Simulation summary

KH (Fm-3m) | GGA-PBEsol | enthalpy of formation -0.22 eV per atom [experiment: formation enthalpy = -57.7 kJ/mol (fcc)]
Sr2LaTaAs4 (#12), (1 0 0) facet, 14.3 Å thick film | r2SCAN meta-GGA | electron work function 1.61 eV
ordered In0.5Ga0.5Se (#164), Fe at the Ga position (Fe_Ga), 25% Fe-doped, under -1.2% (0001) epitaxial strain | PBE+D3(BJ) | avg. dopant–NN distance (4 neighbors) 2.300 Å | relative change in volume per atom -5.537 %
ordered Ba0.5Sr0.5 (#65), (0 1 0) facet, 10.1 Å thick film | GGA-PBEsol | electron work function 2.58 eV
CdZn2Te3 (P3m1), (11-20) surface, 4.3 Å film | DFT-LDA | theoretical minimum direct energy gap 2.175 eV
BiSb (#160), (11-20) facet, 6.7 Å thick film | GGA-PBE | theoretical bandgap energy 0.19 eV
tetragonal SrTiO3 (I4/mcm), (100) surface, 5.5 Å film | GGA-PBEsol | theoretical minimum direct energy gap 3.186 eV [experiment: bulk SrTiO3 (I4/mcm): band gap = 3.2 eV (single crystal, 4.2 K, spectroscopic ellipsometry)]
Li4Mg (#12), (1 0 0) facet, 6.8 Å thick film | GGA-PBEsol | electron work function 3.07 eV
BiRuO3 (R3c) | r2SCAN+rVV10 | density of electronic states g(E) within roughly 0.4 eV on either side of the Fermi level 0.660 states/eV per atom
β-GaS (P63/mmc), sheet, 4 layers | rev-vdW-DF2 | CBM depth below vacuum 4.21 eV
β-Si3N4 (#176), (0001) facet, 4.4 Å thick film | GGA-PBEsol | mean nearest-neighbour distance 1.669 Å | slab thickness between the outermost nuclei 3.615 Å | shortest interatomic distance 1.612 Å
MgZnSiO4 (#74) | rigid-ion Morse (force field) | arithmetic mean of the Voigt and Reuss shear moduli 102.8 GPa | Young's modulus (Voigt–Reuss–Hill average) 261.1 GPa | maximum zone-centre vibrational frequency of the computational cell 885.2 cm-1
Bi2P2Te2S (P2/m) | GGA-PBEsol | theoretical bandgap energy 0.00 eV
Bi6TeS5Se3, nanosheet | HSE06 hybrid DFT (remark: doubtful: it includes the strain energy of another functional's geometry) | mixing energy relative to isostructural Bi2Te2Se and Bi2S2Se sheets -7.841 meV per atom
InGaZnO4 (#160), neutral missing Ga atom (v_Ga), 28-site supercell | GGA-PBEsol | average outward displacement of the defect's nearest neighbors 0.168 Å | displacement d_max of the most displaced host atom 0.430 Å
body-centered cubic Ni | WC | maximum site-projected spin moment 0.565 μB [experiment: Ni (Fm-3m): ordered moment = 0.6 μB (for Ni, reduced to saturation at 0 K)]
Cs2Pd2PtSe4 (#69) | GGA-PBEsol | enthalpy of formation -0.73 eV per atom
Sc3C2F (#164) | GGA-PBEsol | theoretical bandgap energy 0.34 eV
YCI, sheet | GGA-PBE | electron work function 4.42 eV
PbSO3 (#11) | r2SCAN meta-GGA | shortest interatomic distance 1.530 Å
Mn2AlSb, (100)-oriented film, thickness: approx. 10 Å, indexing: ordered cell, substitution: Pb for outermost Sb | GGA-PBE | density of electronic states g(E) within roughly 0.2 eV on either side of the Fermi level 0.793 states/eV per atom | spin polarisation in the vicinity of the Fermi level -45.68 % | maximum site-projected spin moment 3.336 μB
GeBi4Te7 (P-3m1), neutral Bi vacancy (site 1 of 2), 36-atom cell, from the pure elements | rVV10 (remark: doubtful) | formation energy E_f 2.43 eV
ZnP2O6 (#15), (0 0 1) facet, 7.1 Å thick film | SevenNet-l3i5+D3(BJ) (machine-learned potential) | surface formation energy 1.30 J m-2
chalcopyrite CuInTe2 | PBE+D3(BJ) (remark: doubtful) | arithmetic mean of the Voigt and Reuss shear moduli 19.02 GPa | Young's modulus (Voigt–Reuss–Hill average) 50.64 GPa | elastic tensor component C11 65.81 GPa | elastic tensor component C12 42.84 GPa | elastic tensor component C13 42.06 GPa | elastic tensor component C33 64.89 GPa [experiment: Young's modulus = 64 GPa (chalcopyrite, ultrasound)]